{"compound": "AlI(CH₃CH(CH₂)CH₃)2 adsorbed on the mixed Al–Sc termination of Al₃Sc(111)", "method": "rev-vdW-DF2", "remark": "an adsorbate has partly split; some starts fell apart, so it may be short-lived", "zero-point energy change on adsorption [eV]": -0.02, "net Bader charge on the adsorbate [e]": -0.72, "work function change on adsorption (one adsorbate per 2.03 nm²) [eV]": -0.21, "highest harmonic wavenumber of the adsorbate [cm-1]": 3007}
{"compound": "low-density a-InGaZnO₄ model with ρ = 5.53 g·cm⁻³", "system": "O atom (bonded to 2 In and 1 Ga; 2.56 Å from the defect) at interstitial H (charge +1; as a hydroxyl; nearest metals Zn at 2.3 Å, Zn at 2.4 Å, In at 2.5 Å, Ga at 2.7 Å and Ga at 3.4 Å)", "method": "DFT (r2SCAN)", "remark": "such values missed their lab check; a learned potential made the glass", "quadrupole coupling C_Q of ¹⁷O [MHz]": 4.39, "field-gradient asymmetry η": 0.56}
{"compound": "amorphous multicomponent oxide with In, Ga and Zn cations in a mole ratio of 1:3:2", "system": "O atom (of those within 4 Å) whose 1s level changes most at an O vacancy (charge 0)", "method": "LAK on r²SCAN geometries", "remark": "such values missed their lab check; a learned potential made the glass", "size of the quadrupole coupling C_Q of ¹⁷O (mean over 18 sites) [MHz]": 4.14, "size of the quadrupole coupling C_Q of ¹⁷O (lowest of 18 sites) [MHz]": 1.55, "size of the quadrupole coupling C_Q of ¹⁷O (highest of 18 sites) [MHz]": 5.78, "scatter (1σ) of the size of the quadrupole coupling C_Q of ¹⁷O (over 18 sites) [MHz]": 1.20, "size of the quadrupole coupling C_Q of ¹⁷O (mean over the 4 sites where it's bonded to 2 Ga and 1 Zn) [MHz]": 4.62, "size of the quadrupole coupling C_Q of ¹⁷O (mean over the 3 sites where it's bonded to 1 Ga and 3 Zn) [MHz]": 3.26}
{"compound": "the gas-phase dissociative ionization e⁻ + Au(OH) → Au⁺ + OH + 2 e⁻", "method": "ωB97M-V//ωB97X-D3(BJ)", "remark": "not checked against measurements", "thermochemical threshold energy at 0 K [eV]": 11.22}
{"compound": "Si(111), with one H on each top Si atom", "system": "etch step (*Si)SiHF2 + H2O(g) → *SiH + SiHF2(OH)(g) (H2O breaking the last Si-Si back bond), 1.15 nm² cell", "method": "RPBE//r²SCAN+rVV10", "remark": "not checked against measurements", "adsorption energy before reaction (negative if bound) [eV]": 0.03, "reaction energy (from the separated reactants to the separated products) [eV]": -1.07, "reaction energy (from the separated reactants to the adsorbed products, before desorption) [eV]": -0.96, "desorption energy of the gaseous product [eV]": -0.11}
{"compound": "isolated Cl⁰–Xe⁰ atom pair", "system": "zero of energy at infinitely separated atoms, lowest electronic state obtained", "method": "scalar-relativistic CCSD(T)", "remark": "not checked against measurements", "interaction energy (0.9 Å apart) [eV]": 256.7, "interaction energy (1 Å apart) [eV]": 177.2, "interaction energy (1.1 Å apart) [eV]": 123.4, "interaction energy (1.2 Å apart) [eV]": 85.25, "interaction energy (1.3 Å apart) [eV]": 58.19, "interaction energy (1.4 Å apart) [eV]": 39.71}
{"compound": "TaSiAs", "space_group": "P4/nmm", "method": "DFT (r2SCAN)", "lattice constant a [Å]": 3.502, "lattice constant c [Å]": 7.869, "expt.": "a = 3.499, c = 7.857 Å (diffraction)"}
{"compound": "gaseous HfCl3(OEt)", "system": "name: trichloro(ethoxo)hafnium", "method": "B2GP-PLYP-D3(BJ)//ωB97X-D3(BJ)", "remark": "not checked against measurements", "vertical ionization energy [eV]": 11.28, "adiabatic ionization energy [eV]": 10.48, "adiabatic electron affinity [eV]": 0.52, "anion vertical detachment energy [eV]": 1.92}
{"compound": "one Zn atom on free-standing graphene with a six-atom hole (one ring) whose 6 rim atoms each carry one H", "method": "r²SCAN+rVV10", "remark": "this method missed its lab check", "binding energy (at its deepest site, against the free atom, positive if bound) [eV]": 0.20, "energy relative to the free atom (at the transition state for passing through) [eV]": 1.75, "energy relative to bulk Zn (at its deepest site) [eV]": 1.49, "energy relative to bulk Zn (at the transition state for passing through) [eV]": 3.43, "energy relative to an adatom on the pristine sheet (at its deepest site) [eV]": -0.05, "energy relative to an adatom on the pristine sheet (at the transition state for passing through) [eV]": 1.89}
{"compound": "AlN(10-10) with NH₂ on every surface Al and H on every surface N, one per atom", "system": "reaction N-H* + AlCl3 → N-AlCl2* + HCl (first ligand exchange), cell cross-section 0.93 nm² parallel to the surface", "method": "transition-state theory on ωB97M-V//r²SCAN+rVV10", "remark": "r2SCAN+rVV10 missed its lab check on barriers; the products lie above the transition state", "log10 of the rate constant of crossing the barrier in s⁻¹ (from the adsorbed state, 100 °C)": 3.2, "log10 of the rate constant of crossing the barrier in s⁻¹ (from the adsorbed state, 200 °C)": 5.3, "log10 of the rate constant of crossing the barrier in s⁻¹ (from the adsorbed state, 300 °C)": 6.6, "log10 of the rate constant of crossing the barrier in s⁻¹ (from the adsorbed state, 400 °C)": 7.6}
{"compound": "gaseous YH(NH2)", "system": "name: amidohydridoyttrium", "method": "ωB97M-V//ωB97X-D3(BJ)", "remark": "not checked against measurements", "adiabatic ionization energy [eV]": 5.70}
{"compound": "β-Si₃N₄(0001) surface with 6.0 OH/nm² and 6.0 NH/nm²", "system": "ordered monolayer of the silanetriol C8H20O3Si (O-H* + R-Si(OH)3 → O-Si(OH)2R* + H2O, R = octyl), molecular coverage 4 nm⁻², 2 per periodic cell", "method": "rev-vdW-DF2", "remark": "not checked against measurements; the silanes aren't cross-linked", "reaction energy per molecule (from the uncoated surface and the gas, negative if favourable) [eV]": -0.96, "reaction energy per area (from the uncoated surface and the gas, negative if favourable) [eV/nm²]": -3.8}
{"compound": "Hf₀.₅Zr₀.₅O₂:Sn (Pca2₁, Sn on 6.25% of cation sites)", "system": "cell and ions relaxed to zero stress, single Hf₁₅Zr₁₅Sn₂O₆₄ SQS cell", "method": "r²SCAN+rVV10", "effective coordination number of Sn": 6.5, "mean bond length of Sn [Å]": 2.115, "effective coordination number of Hf": 6.8, "mean bond length of Hf [Å]": 2.132, "effective coordination number of Zr": 6.8, "mean bond length of Zr [Å]": 2.145}
{"compound": "adsorbed Ti 2-mer on O-modified Ru(0001) (2×2 adlayer, θ = 1/4, hcp threefold sites)", "system": "best structure found, including reacted configurations", "method": "DFT (PBEsol)", "remark": "the same calculation in r2SCAN+rVV10 missed its lab check; it reacts with the surface, and a lower structure may well be missing", "binding energy per atom against isolated adatoms (positive if bound) [eV]": 0.96, "energy per atom relative to the bulk metal [eV]": -2.19, "binding energy per atom against free atoms (positive if bound) [eV]": 8.01}
{"compound": "rutile TiO₂ with 1 Ti replaced by Mg and 1 oxygen vacancy in a supercell of 8 formula units", "system": "IrO₂-clamped (110) epitaxial film, most stable arrangement identified, space group Cm, ideal rutile axis convention with a ≤ b", "method": "PBEsol on r²SCAN+rVV10 geometries", "remark": "this method missed its lab check; for one orientation of the dopants", "optical permittivity along a": 6.26, "optical permittivity along b": 6.26, "optical permittivity along c": 6.60}
{"compound": "bare Mo(110)", "system": "reaction MoOCl4 → MoOCl3* + Cl* at a full inhibitor layer of aniline (bound by aniline → C6H6N* + ½ H2; 2.6 per nm²), 1.54 nm² cell, gas at 10 Pa", "method": "transition-state theory on optB88-vdW//r²SCAN+rVV10", "remark": "not checked against measurements; each molecule is taken to wait as the bound ion; from a constrained structure, not a true saddle; the adsorbed precursor is ionized, so this holds only at about one per cell; the inhibitors move aside, over an unknown barrier; the product can fall back, so it assumes a further step that takes 1 s; the top may be a constrained point on the way into the layer; with estimated vibrations", "log10 of the net rate per site in s⁻¹, ignoring competing reactions (250 °C)": -12.7, "log10 of the net rate per site in s⁻¹, ignoring competing reactions (400 °C)": -7.5, "log10 of the net rate per site in s⁻¹, ignoring competing reactions (550 °C)": -6.1}